Simulation summary

We ran DFT (PBEsol) on rock-salt magnesium oxide and found that its average electronic part of the relative permittivity is 3.164, its directionally averaged long-wavelength refractive index is 1.779 and its birefringence (n_e − n_o) is 0.000. Experimentally, it has an electronic permittivity of 2.964 (cubic) and a refractive index of 1.74 (at 589 nm).

When magnesium germanium nitride (space group R-3m) (+2% biaxial strain in the (0001) plane) is calculated with r2SCAN meta-GGA, the average electronic part of the relative permittivity is 6.032, the directionally averaged long-wavelength refractive index is 2.456 and the birefringence (n_e − n_o) is -0.244.

When InAlPAs (space group Pmm2) (+1.5% shear strain between [100] and [001]) is calculated with DFT (PBEsol) (remark: doubtful), the average electronic part of the relative permittivity is 10.66 and the directionally averaged long-wavelength refractive index is 3.265.

We ran DFT (PBE) on wurtzite zinc telluride (space group P63mc) (+0.5% biaxial strain in the (0001) plane) (remark: doubtful) and found that its average electronic part of the relative permittivity is 8.793. Experiment gives unstrained ZnTe (zincblende, F-43m) an electronic permittivity of 7.3.

We ran DFT (PBE) on C8Si5Zr3 (space group P3m1) (remark: doubtful) and found that its average electronic part of the relative permittivity is 13.10 and its directionally averaged long-wavelength refractive index is 3.620.

When ordered ZnSe0.5Te0.5 (space group P-4m2) is calculated with DFT (PBE) (remark: doubtful), the average electronic part of the relative permittivity is 8.603.

When ordered CdS0.75Se0.25 (space group P3m1) is calculated with DFT (PBE) (remark: doubtful), the average electronic part of the relative permittivity is 6.605 and the directionally averaged long-wavelength refractive index is 2.570. In experiments on CdS0.75Se0.25 (alloy, P63mc), the refractive index is 2.32 (film, transmission).

We ran PBE+D3(BJ) on HfPtS4 (space group P2/m) (+2.4% biaxial strain in the (100) plane, other dimensions held) (remark: doubtful) and found that its average electronic part of the relative permittivity is 11.66 and its directionally averaged long-wavelength refractive index is 3.415.

When rhombohedral perovskite cesium germanium chloride (-1.5% biaxial strain in the (0001) plane) is calculated with DFT (PBE) (remark: doubtful), the average electronic part of the relative permittivity is 3.792 and the directionally averaged long-wavelength refractive index is 1.947.

When ordered MgHf0.5Zr0.5O3 (space group P4/mmm) is calculated with DFT (PBEsol) (remark: doubtful), the average electronic part of the relative permittivity is 5.123 and the directionally averaged long-wavelength refractive index is 2.264.

When Br6CaPd (space group R-3) is calculated with DFT (PBE) (remark: doubtful), the average electronic part of the relative permittivity is 7.408 and the directionally averaged long-wavelength refractive index is 2.722.

We ran DFT (PBEsol) on Ag2KPS4 (space group I-42m) (at 6 GPa) (remark: doubtful) and found that its average electronic part of the relative permittivity is 6.942 and its directionally averaged long-wavelength refractive index is 2.635.

We ran DFT (PBE) on c-boron phosphide and found that its average electronic part of the relative permittivity is 9.157, its directionally averaged long-wavelength refractive index is 3.026 and its birefringence (n_e − n_o) is 0.000. Experiment gives BP (F-43m) an electronic permittivity of 8.2 (zinc-blende) and a refractive index of 3.32 (at 488 nm, 298 K, Brewster angle).

When zinc-blende gallium phosphide (space group F-43m) is calculated with PBE+D3(BJ), the average electronic part of the relative permittivity is 10.36, the directionally averaged long-wavelength refractive index is 3.219 and the birefringence (n_e − n_o) is 0.000. Measurements on it find an electronic permittivity of 9.11 (300 K) and a refractive index of 3.3 (at 1-2 THz).

We ran DFT (PBE) on aluminum nitride (space group Fm-3m) (+2% biaxial strain in the (111) plane) and found that its average electronic part of the relative permittivity is 5.183, its directionally averaged long-wavelength refractive index is 2.277 and its birefringence (n_e − n_o) is -0.032. Experiment gives unstrained AlN (P63mc) an electronic permittivity of 4.6 and a refractive index of 2.15 (at 413.3 nm).

When PtS7SeSn3 (space group R3m) (+0.5% uniaxial strain along [0001]) is calculated with DFT (PBEsol) (remark: doubtful), the average electronic part of the relative permittivity is 8.291 and the directionally averaged long-wavelength refractive index is 2.879.

When ordered Cd0.5Zn0.5SnO3 (space group R3) is calculated with DFT (PBEsol) (remark: doubtful), the average electronic part of the relative permittivity is 4.910 and the directionally averaged long-wavelength refractive index is 2.216.

When HfMoO6Pb (space group F-43m) is calculated with DFT (PBE), the average electronic part of the relative permittivity is 7.141.

When CuAu-ordered GaP0.5As0.5 (-0.5% biaxial strain in the (001) plane) is calculated with DFT (PBE) (remark: doubtful), the average electronic part of the relative permittivity is 12.70.

We ran DFT (PBE) on GaN3ScY (space group P3m1) and found that its average electronic part of the relative permittivity is 9.576 and its directionally averaged long-wavelength refractive index is 3.094.

We ran DFT (PBE) on BaCdFP (space group P4/nmm) (remark: doubtful) and found that its average electronic part of the relative permittivity is 7.178 and its directionally averaged long-wavelength refractive index is 2.679.

When C2PbSi (space group P-4m2) is calculated with DFT (PBE) (remark: doubtful), the average electronic part of the relative permittivity is 11.62 and the directionally averaged long-wavelength refractive index is 3.409.

We ran DFT (PBE) on GaAl2PAs2 (space group P3m1) (-1.5% uniaxial strain along [0001]) (remark: doubtful) and found that its average electronic part of the relative permittivity is 10.19 and its directionally averaged long-wavelength refractive index is 3.192.

We ran PBE+D3 on rock-salt strontium telluride and found that its average electronic part of the relative permittivity is 6.125, its directionally averaged long-wavelength refractive index is 2.475 and its birefringence (n_e − n_o) is 0.000. Experimentally, it has a refractive index of 2.408 (at 589 nm).